compound  space group  case  method  calculated E$_{gap}$ [eV]  expt.
hexagonal ordered In$_{0.5}$Ga$_{0.5}$N  P6$_3$mc, No. 186  -  HSE06@PBE  1.27  In0.5Ga0.5N (alloy, wurtzite, P63mc): band gap = 1.75 eV (film, 295 K, optical absorption)
Cs2Ga2SO3  R-3m  -  LAK  2.96  -
hafnium diselenide  -  2D slab  HSE06 hybrid DFT  1.18  -
orthorhombic palladium monosilicide  -  under biaxial strain of +0.8% in the (010) plane  r2SCAN meta-GGA  0.00  unstrained PdSi (B31, Pnma): band gap = 0 eV (a metal, no gap)
SnPI  Cm  +2.25% shear strain between [010] and [001]  HSE06@PBE  0.97  -
orthorhombic BaCoSO  Cmcm, No. 63  magnetic ordering: ferromagnetic  DFT (PBEsol)  0.00  BaCoSO (Cmcm): band gap = 1.3 eV (single crystal, 295 K, optical conductivity from reflectance)
rhombohedral Y$_3$AlO$_6$  R3, No. 146  -  mBJ  6.11  -
tetragonal CaCdO$_2$  P4/mmm, No. 123  under biaxial strain of +1.2% in the (001) plane  HSE06@PBE  1.56  unstrained Cd0.5Ca0.5O (alloy, Fm-3m): optical gap = 2.83 eV
LaBiSc2O6  P3m1, no. 156  -  DFT-LDA  1.68  -
Ga5P4As  I-4m2  on the lattice of In5P4As  WC  0.00  unstrained GaP0.8As0.2 (alloy, F-43m): band gap = 2.06 eV (polycrystal, indirect, photovoltaic and luminescence)
orthorhombic ordered Sn$_{0.5}$Si$_{0.5}$O$_2$  C222$_1$, No. 20  under biaxial strain of +1% in the (001) plane  mBJ  5.27  -
rhombohedral BiSbSTe$_2$  R3m, No. 160  under biaxial strain of +2% in the (0001) plane  PBE+D3(BJ)  0.39  -
tetragonal KLaZr$_2$O$_6$  I$\bar{4}$2m, No. 121  under biaxial strain of -0.8% in the (001) plane  DFT (PBE)  3.73  -
monoclinic PtPdTe$_4$  P2/m, No. 10  -  rev-vdW-DF2  0.00  -
MoReSe$_4$  -  2D slab, strained +3% along both in-plane axes  revPBE  0.00  -
orthorhombic CaTaNb$_2$O$_6$  Amm2, No. 38  -  DFT-LDA  0.00  -
TaWTe8  P422  -1% uniaxial strain along [001]  DFT (PBE)  0.00  -
tetragonal Sn$_2$GeC  P$\bar{4}$m2, No. 115  under biaxial strain of -2% in the (001) plane  rSCAN  0.00  -
tetragonal magnesium oxide  P4$_2$/mnm, No. 136  uniaxial strain ε = -2% along [001]  GW (G0W0@PBEsol)  5.71  unstrained MgO (rock-salt, Fm-3m): band gap = 8.0 eV (approximate value)
T-La2CuO4  I4/mmm  +1% biaxial strain in the (001) plane  PBE+D3(BJ)  0.00  -
La2ScAl3O9  Cmmm  at 8 GPa  DFT (PBE)  2.28  -
CaZrO3  Cm  -  r2SCAN meta-GGA  3.55  -
gallium phosphide  -  using the AlP cell parameters  HSE06 hybrid DFT  2.28  unstrained GaP (F-43m): band gap = 2.26 eV (approximate)
trigonal ordered Si$_{0.5}$Sn$_{0.25}$Ge$_{0.25}$  P31m, No. 157  under biaxial strain of -1% in the (0001) plane  PBE0  1.40  -